Calculated properties

When ordered Na0.5Li0.5TaO3 (R3) is calculated with DFT (LDA), the calculated band gap is 3.28 eV. When Mo1 Re1 S4 (P-6m2) (2 GPa) is calculated with DFT (PBE), the calculated band gap is 0.00 eV. When SnTiS4 (P3m1) (on the lattice of SnGeS4) is calculated with GW (G₀W₀@PBE), the calculated band gap is 1.33 eV. When Mo1 S6 Sn2 (C2/m) is calculated with rSCAN, the calculated band gap is 0.00 eV. When ordered Hf0.75Zr0.25O2 (P-42m) is calculated with HSE06@PBE, the calculated band gap is 6.39 eV. When ordered Sn0.2Si0.8C (P3m1) ((0001) in-plane biaxial strain of -0.8%) is calculated with PBE0@PBE, the calculated band gap is 2.03 eV. When Ga1 O3 Sc1 (P63/mmc) (uniaxially strained by +1% along [0001]) is calculated with DFT (PBEsol), the calculated band gap is 2.79 eV. We ran HSE06@PBE on AgAlMo2O8 (P-3m1) (at 1.5 GPa) and found that its calculated band gap is 4.75 eV. When C2 Na2 Pd1 (P-3m1) ((0001) in-plane biaxial strain of +1%) is calculated with GLLB-SC, the calculated band gap is 2.25 eV. Experimentally, unstrained C2 Na2 Pd1 (P-3m1) has a smallest direct gap of 2.09 eV (powder, diffuse reflectance). When a free-standing 2D crystal of Bi2 In3 Sb2 Sc1 Te12 is calculated with r2SCAN+rVV10, the calculated band gap is 0.23 eV. We ran DFT (PBE) on diniobium carbide (Nb2C) (P-3m1) (3 GPa) and found that its calculated band gap is 0.00 eV. Measurements on NbC0.5 (alloy, orthorhombic) at ambient pressure find a band gap of 0 eV (a metal, no gap). We ran AM05 on Bi1 Li2 Nb1 O6 (R-3) and found that its calculated band gap is 1.05 eV.